When a hexagonal Gd2O3(0001) slab [P-3m1, trigonal] (d_slab = 17.5 Å) is calculated with r2SCAN+rVV10, the net magnetic moment μ is 2.8 μB per atom. When a hexagonal ZnTe(10-10) slab [P63mc, hexagonal] (d_slab = 3.7 Å) is calculated with PBE+D4, the E_vac − E_VBM is 5.3 eV. Experimentally, ZnTe (cubic) has an ionisation energy of 5.76 eV (298 K, photoelectric threshold). We ran PBE on a zincblende BP(110) slab (d_slab = 8.0 Å) and found that its CBM depth below vacuum is 5.1 eV. When HfPtS4 [P2/m, monoclinic] is calculated with PBE+D3(BJ) (remark: doubtful: the cell's symmetry or starting geometry may have kept it from a lower structure), the calculated direct gap E_g,dir is 0.917 eV. When Bi_Ge (site 2 of 3) in ordered Ge0.375Si0.625 [R3m, rhombohedral] (sublattice concentration 1/12) is calculated with r²SCAN, the substitutional energy is 1.7 eV. We ran rev-vdW-DF2 on a PtCoSi4(11-20) slab [R-3m, rhombohedral] (d_slab = 7.7 Å) and found that its E_vac − E_F is 5.2 eV. We ran HSE06 on an atomically thin sheet of ordered SnS1.25Se0.75 [Pm, monoclinic] (layer count 2) and found that its calculated band-gap energy is 1.6 eV. As measured, bulk SnS1.25Se0.75 (alloy, P-3m1) has an optical gap of 1.71 eV (300 K, piezoreflectance). We ran PBE on Ca_i^{0} in fluorite CaF2 (F-rich limit, 24-atom supercell) and found that its energy of formation is 16.3 eV. We ran GFN1-xTB (tight binding) on Bi_Si (site 4 of 5) in SnSi5C4Ge2 [P3m1, trigonal] (sublattice concentration 1/15) and found that its density of states within about 0.4 eV of the Fermi energy is 0.101 states/eV per atom. We ran MACE-MPA-0 (machine-learned potential) on SrPbHfTiO6 [I-4] and found that its E_f is -3.0 eV per atom. We ran RPBE on LuYIr6B2C2 [P-6m2, hexagonal] and found that its density of states within about 0.4 eV of the Fermi energy is 0.374 states/eV per atom. We ran PBEsol+D3(BJ) on a monoclinic InGaO3(100) slab [C2/m, monoclinic] (d_slab = 12.9 Å) and found that its E_vac − E_VBM is 6.7 eV. When Va_H^{0} in CsCl-type CsH [Pm-3m, cubic] (H-rich limit, 32-atom supercell) is calculated with PBE+D3(BJ) (remark: doubtful: it includes the strain energy of another functional's geometry), the energy of formation is 0.9 eV. When PdNi3Si4 [Pm] is calculated with PBE, the E_f is -0.5 eV per atom. When a WMo2(001) slab [Fmmm, orthorhombic] (d_slab = 20.0 Å) is calculated with PBEsol, the density of states within about 0.2 eV of the Fermi energy is 0.692 states/eV per atom. We ran PBE on TiNiSi [F-43m] and found that its volume is 14 Å3/atom. Measurements on TiNiSi (Pnma) find a volume of 13.19 Å³/atom (diffraction).